Experimentally, unstrained ZnGeN2 (Pna21) has a volume of 11.40 Å³/atom (diffraction).
Task: estimate the DFT-PBEsol result for β-NaFeO2-type ZnGeN2 (-1% [001] uniaxial strain).
Answer: volume per atom 11 A^3/atom

Q: What does PET-MAD-S 1.6 (machine-learned potential) give for AlB4N5 (space group I-4)?
A: The volume per atom is 7 A^3/atom.

Q: What does DFT-PBEsol give for Pd2AuTe6 (space group P-31m)?
A: The volume per atom is 24 A^3/atom.

Q: What does DFT-PBEsol give for SrCaZrVO6 (space group F-43m)?
A: The volume per atom is 12 A^3/atom.

Q: What does DFT-HSE06 give for Mg4Ag2Au4InHg (space group P2/m)?
A: The volume per atom is 18 A^3/atom.

Q: What does SevenNet-0 (machine-learned potential) give for Fe7Cr6 (space group R-3m) ((0001) biaxial strain, ε = +2%)?
A: The volume per atom is 12 A^3/atom.

As measured, CaO (Fm-3m) has a volume of 13.94 Å³/atom (298 K, diffraction).
Task: estimate the DFT-HSE06 result for CaO.
Answer: volume per atom 14 A^3/atom

Q: What does MACE-MPA-0 (machine-learned potential) give for PbGe9 (space group I-4m2) (+0.5% biaxial strain in the (100) plane)?
A: The volume per atom is 25 A^3/atom.

Q: What does DFT-r2SCAN give for NbTiSe4 (space group Cmmm)?
A: The volume per atom is 23 A^3/atom.

Q: What does DFT-r2SCAN give for V3Fe2Pt (space group P3m1) (remark: doubtful)?
A: The volume per atom is 13 A^3/atom.

Task: estimate the DFT (LDA) result for Zn3SeTe2 (space group C222).
Answer: volume per atom 23 A^3/atom

Task: estimate the MACE-MPA-0 (machine-learned potential) result for CdHgZn3O5 (space group R3m).
Answer: volume per atom 14 A^3/atom